We ran DFT (PBEsol) on Ni₂PdPtSi₄ [Pm] (+2.25% strain applied along the [010] axis) and found that its volume is 13.3 Å³ per atom.
We ran DFT (PBEsol) on Si4CSn3 [Pm] (+0.8% uniaxial strain along [100]) and found that its volume is 21.6 Å³ per atom.
When PtTe [R3̄m] (+2% strain applied along the [11̄00] axis) is calculated with DFT (LDA), the volume is 22.3 Å³ per atom. As measured, unstrained PtTe (R-3m) has a volume of 22.65 Å³/atom (diffraction).
When ordered SnS₀.₄Se₀.₆ [C2/m] is calculated with MACE-MPA-0 (machine-learned potential), the volume is 26.7 Å³ per atom.
When ordered Ge₀.₃₇₅Si₀.₆₂₅ [Amm2] (-1% equibiaxial strain in (100)) is calculated with SevenNet-0 (machine-learned potential), the volume is 21.2 Å³ per atom.
When CoAl2 [P-3m1] (at 8 GPa) is calculated with DFT (LDA), the volume is 12.3 Å³ per atom.
When sphalerite (zinc sulfide) (+1% strain applied along the [111] axis) is calculated with WC, the volume is 19.4 Å³ per atom. When unstrained ZnS (F-43m) is measured, the volume is 19.09 Å³/atom (diffraction).
We ran PET-OMat-S (machine-learned potential) on Nb₃Cr₃C₄ [P3̄m1] (at 5 gigapascals) and found that its volume is 11.5 Å³ per atom.
We ran DFT (PBE) on NiCoHfSi₂ [F222] (ordered F222 structure) and found that its volume is 13.6 Å³ per atom.
When copper gallium diselenide [I4₁/amd] is calculated with MACE-MPA-0 (machine-learned potential), the volume is 18.9 Å³ per atom. Experimentally, CuGaSe2 (I-42d) has a volume of 21.76 Å³/atom (293 K, diffraction).
We ran DFT (PBEsol) on PdPtSi₂ [Pmn2₁] (-2% strain applied along the [100] axis) and found that its volume is 14.8 Å³ per atom.
We ran SevenNet-l3i5+D3(BJ) (machine-learned potential) on ordered Zr₀.₅Ti₀.₅I₄ [C2] and found that its volume is 37.5 Å³ per atom.
We ran PBE+D3(BJ) on inverse perovskite PbBa₃O and found that its volume is 33.8 Å³ per atom. As measured, PbBa3O (Pm-3m) has a volume of 32.54 Å³/atom (diffraction).
We ran DFT (PBE) on FeV2C2 [Pnnm] and found that its volume is 9.0 Å³ per atom.
We ran DFT (PBEsol) on neodymium orthoferrite [Pm3̄m] (at 20 gigapascals) (remark: not the ground state) and found that its volume is 9.8 Å³ per atom. Experimentally, NdFeO3 (Pnma) at ambient pressure has a volume of 11.82 Å³/atom (293 K, diffraction).
We ran DFT (LDA) on MgCs₂H₂F₂ [I4/mmm] and found that its volume is 17.6 Å³ per atom.